At the DFT-r2SCAN level, TiCuZnAl (F-43m) (remark: doubtful: two programs disagree under PBEsol) shows a room-temperature resistivity of 22 uOhm cm.

According to PET-OMAD-S (machine-learned potential), Cu₃AlGa₂S₆ (C2/m) has a bulk elastic modulus of 75 GPa.

Measurements on LuNbO4 (C2/c) find a static permittivity of 17.4 (ceramic, microwave frequency (GHz)). At the DFT-r2SCAN level, fergusonite lutetium orthoniobate (C2/c) shows a static relative permittivity of 20.

According to WC, MgIn₃ (I4/mmm) has a near-Fermi-level density of states (DOS, window half-width ≈ 0.2 eV) of 0.403 states/eV per atom and a ⟨v_F⟩ of 12.17 10⁵ m/s.

According to DFT-r2SCAN, IrIn₂ (C2/m) has a minimum first-shell distance around In of 2.739 angstrom and a d_max from In to its first coordination shell of 3.232 angstrom.

According to HISS, NaAgAl2S4 (I-4) has a V/N of 22 Å^3/atom.

According to DFT-r2SCAN, HfGe2 (Cmcm) (-1.5% biaxial strain in the (001) plane) has a d_max from Hf to its first coordination shell of 3.074 angstrom and an ε_⊥ (normal to the (001) plane) of 1.018 %.

According to DFT (LDA), Rb₂TeBr₄ (I4/mmm) has an E_form of -1.4 eV per atom.

When Pb2ScNbO6 (alloy, Pm-3m) is measured, the band gap is 3.2 eV (optical absorption edge). At the optB88-vdW level, Pb₂ScNbO₆ (PSN) (P4/mmm) shows a theoretical minimum direct band gap of 1.452 eV.

At the DFT-r2SCAN level, cubic Laves phase LaIr₂ shows a near-Fermi-level density of states (DOS, window half-width ≈ 0.2 eV) of 0.493 states/eV per atom.

At the DFT-r2SCAN level, SnGe₆Si (I4̄) (+3% (001) biaxial strain, out-of-plane dimension fixed) (remark: without LO-TO splitting) shows a maximum zone-center phonon frequency (no LO-TO splitting) of 345 cm-1.

Measurements on unstrained CaO (Fm-3m) find a volume of 13.95 Å³/atom (298 K, diffraction). According to DFT-PBEsol, rock-salt calcia (Fm3̄m) ((111) plane strained biaxially by -1.6%) has a V/N of 13 Å^3/atom.

At the PET-OMAD-S (machine-learned potential) level, Zn₂HgAsI₃ (Pm) shows a V/N of 33 Å^3/atom.

According to DFT-HSE06, Sn₆STe₅ (P3̄m1) ((101̄0) plane strained biaxially by -4.5%) has a V/N of 29 Å^3/atom.

At the DFT-HSE06 level, IrRhZn₄Si₂ (P6̄m2) shows a near-Fermi-level density of states (DOS, window half-width ≈ 0.2 eV) of 0.151 states/eV per atom.

According to TASK, Be₂SSe (I4̄2d) (under 8 GPa pressure) has a theoretical minimum direct band gap of 3.803 eV.